Computed values

orthorhombic ordered Cd0.6Zn0.4Te (Imm2) | HSE12 | calculated bandgap energy: 1.99 eV [lab value: Cd0.6Zn0.4Te (alloy, F-43m): band gap = 1.84 eV (film, 4.5 K, exciton photoluminescence plus binding energy)]
Ta4Nb (R-3m) | HSE03 (remark: without LO-TO splitting) | highest phonon wavenumber at q = 0 (without LO–TO splitting): 174 cm-1
orthorhombic Rb2Cu2HfS4 (C222), +3% uniaxial strain along [001], other dimensions held | PET-MAD-S 1.6 (machine-learned potential) (remark: without LO-TO splitting) | highest phonon wavenumber at q = 0 (without LO–TO splitting): 384 cm-1
SnCd3S2Se2 (R3m) | r²SCAN+rVV10 | formation energy per atom: -0.66 eV atom⁻¹
orthorhombic TaMoPd2 (Cmmm) | HSE06 (remark: doubtful: it includes the strain energy of another functional's geometry) | formation energy per atom: -0.19 eV atom⁻¹
tetragonal Cu3AlS4 (I-42m), +1.5% uniaxial strain along [001] | PBEsol (remark: without LO-TO splitting) | highest phonon wavenumber at q = 0 (without LO–TO splitting): 424 cm-1
hexagonal CsCaCO3F (P-6m2) | r2SCAN (remark: without LO-TO splitting) | highest phonon wavenumber at q = 0 (without LO–TO splitting): 1474 cm-1
R-Nb2O5, +3.6% shear strain between [010] and [001] | HSE06 | calculated bandgap energy: 3.71 eV [lab value: unstrained Nb2O5 (phase not stated): band gap = 3.4 eV (approximate)]
rhombohedral Ti2CoAl3 (R-3m), at 8 GPa | PBEsol | average volume per atom: 13.7 A^3/atom
rhombohedral ZnAlAsS (R3m) | PBEsol | frequency of the lowest Γ-point optical mode (negative values denote imaginary frequencies): 68.76 cm-1
tetragonal WRu2Ni (P4/mmm) | MACE-MPA-0 (machine-learned potential) | isotropic shear modulus μ (Hill approximation): 145.1 GPa | modulus of elasticity (Hill average): 377.8 GPa | elastic stiffness coefficient c11: 502.2 GPa | elastic stiffness coefficient c12: 213.9 GPa | elastic stiffness coefficient c13: 255.2 GPa | elastic stiffness coefficient c33: 406.6 GPa
monoclinic CsSnFBr2 (P2_1/m), at 1.5 GPa | PBEsol | frequency of the lowest Γ-point optical mode (negative values denote imaginary frequencies): 37.98 cm-1
orthorhombic ordered In0.75Al0.25As0.5Sb0.5 (Fmm2) | r2SCAN (remark: doubtful: the gap is so narrow that the bands may be inverted) | conduction-band effective mass: 0.03 m_0
cubic LiYPdGe (F-43m) | PBEsol | elastic stiffness coefficient c44: 56.72 GPa | Poisson's ratio (Voigt–Reuss–Hill average): 0.308 | aggregate compressional wave velocity VP: 4.760 km s⁻¹ | transverse elastic wave velocity in the polycrystal: 2.506 km s⁻¹ | Debye temperature ΘD from the average sound velocity: 326.4 K
hexagonal ordered ScSb0.5P0.5 (P6_3/mmc) | PET-OMAD-S (machine-learned potential) | frequency of the lowest Γ-point optical mode (negative values denote imaginary frequencies): 77.62 cm-1
rhombohedral ordered Hg0.4Zn0.6S0.4Se0.6 (R3m), on the lattice of Cd2Zn3S2Se3 | PBEsol (remark: without LO-TO splitting) | highest phonon wavenumber at q = 0 (without LO–TO splitting): 323 cm-1